Computed values

Calculations on BeGeAsP (Cc, No. 9) (temperature: 300, mass of: As, mass: 31.0) with Boltzmann equation in r2SCAN, with As's mass set to 31 yield a coherence fraction κC/(κP + κC) at room temperature from r2SCAN BTE calculations with one element's mass modified of 0.13 %, a Γ_4ph/Γ_total of heat-carrying phonons at room temperature (r2SCAN, BTE, mass of one element changed) of 5.2 %, a κ-weighted median phonon MFP at room temperature with mass substitution on one element (Boltzmann transport, r2SCAN meta-GGA) of 385.0 nm, a lattice thermal conductivity along the a axis at room temperature from the Boltzmann transport equation in r2SCAN with the atomic mass of one element changed of 49.75 W m⁻¹ K⁻¹, a phonon thermal conductivity along the b axis at room temperature from r²SCAN Boltzmann transport calculations with the mass of one atomic species modified of 52.13 W m⁻¹ K⁻¹ and a r²SCAN Boltzmann transport lattice thermal conductivity κ_lat along c at room temperature with an artificial mass for one element of 51.26 W m⁻¹ K⁻¹.
With r2SCAN+rVV10, we obtain for AgPbSbS3 (P21/c) (gap: HSE06, wavelength: 589, thickness: 500) a calculated Kane parameter Ep for the transition across the lowest direct bandgap of 0.19 eV.
With r2SCAN+U, we obtain for GeV3O9 (I4cm, No. 108) (remark: the magnetic order is undecided) a maximum on-site magnetic moment of 0.66 μB, a volume magnetization μ0M of 0.00 T and a FM stabilisation energy against the most favourable competing order of 0.0 meV per magnetic atom.
Calculations on Tl2Cu2SnTe4 (Fmm2, No. 42) with r²SCAN yield a magnetic moment per atom of 0.00 μ_B/atom.
With HSE, we obtain for CuIn2AsTe2 (Cc) a V/N of 29.9 A^3/atom.
With r²SCAN, we obtain for a (11-22) slab of SrAu4Zn6 (P-6m2, No. 187) a work function Φ of 3.69 eV.
Calculations on Bi2OS2 (P4/nmm, No. 129) with full matrix elements in PBEsol, on HSE06's bands yield a μn computed using full matrix elements of 240 cm2/V·s.
With r2SCAN+rVV10, we obtain for Ti2TaCo (P4/mmm, No. 123) a shear modulus μ of 61 GPa and a modulus of elasticity in tension of 163 GPa.
With AMSET without the carriers' screening of phonons (r2SCAN's bands fitted to HSE06's, with spin-orbit coupling), we obtain for Cu2ZnSiSe4 (copper zinc silicon selenide) (Pmn2_1, No. 31) a μh (AMSET, 600 K) of 23 cm2/V·s, a maximum p-type power factor at 600 K from AMSET of 9.3 μW/(cm K²), an AMSET-predicted Seebeck coefficient α at nh = 10¹⁹ cm⁻³ and T = 600 K of 366 μV K⁻¹, a p-type zT_max at 600 K for an assumed κ_lat of 0.36, a hole drift mobility along the second-best axis at T = 600 K from AMSET of 13 cm2/V·s and a 1/τ_POP (holes, pure crystal, 600 K) of 96.8 per ps.
With r²SCAN, we obtain for a (01-15) slab of Er2Fe3Al (R-3m, No. 166) a work function Φ of 3.46 eV.
With r2SCAN+rVV10, we obtain for a (110) slab of Ti3Sn7O20 (Cmmm, No. 65) a surface energy σ of 1.50 J/m2.
Calculations on a (211) slab of cubic aluminum antimonide with r²SCAN (remark: may be polar) yield a surface energy σ of 0.90 J/m2.
Calculations on MgGe2O5 (Cmcm, No. 63) with r²SCAN yield a high-frequency dielectric constant ε∞ (r2SCAN) of 3.52.
In the lab, CaSnN2 (R-3m) shows a band gap of 2.3 eV (UV-vis diffuse reflectance). Calculations on CaSnN2 (Pna2_1, No. 33) with HSE yield a calculated minimum vertical gap between the valence and conduction bands of 2.53 eV, a calculated density of 4.72 g/cm³ and a signed distance to the hull of all other phases (positive above) of -24 meV atom⁻¹.
Calculations on the (0001) surface of BiAs (R3m) with r2SCAN+D4 yield a surface energy σ of 0.45 J/m2.
Calculations on HoFe2Ge2 (I4/mmm) with r²SCAN yield a B0 of 116 GPa.